Task: estimate the HSE06 result for Cd4Sn4S2Te5Se (#10).
Answer: calculated bandgap 0.00 eV

Task: estimate the TM result for BaSr4La4 (I4/mmm).
Answer: DOS near E_F (about ±0.2 eV) 1.675 states/eV per atom

Task: estimate the r²SCAN result for Mg2SnSe4 (#227) ((001) in-plane biaxial strain of +0.8%).
Answer: energy relative to the unstrained structure 0.639 meV atom⁻¹ and direction-averaged in-plane stress σ_ip (positive for tension) 0.527 GPa

Task: estimate the r2SCANh result for Ag2MnSiSe4 (#82).
Answer: maximum atom-resolved spin moment 4.431 μB

Q: What does r²SCAN give for NbMoO5 (P4/nmm)?
A: The E_f is -2.47 eV/atom.

Task: estimate the r²SCAN result for TiPt4Cu (#216).
Answer: E_f -0.27 eV/atom

Task: estimate the CHGNet 0.3.0 (machine-learned potential) result for keatite (SiO2) (P43212).
Answer: average volume per atom 14.7 Å^3/atom
When it is measured, the volume is 13.34 Å³/atom (diffraction).

Task: estimate the rSCAN result for BaFeSeO6 (#149) (with the lattice vectors of BaFeTeO6).
Answer: net magnetization 0.22 μB per atom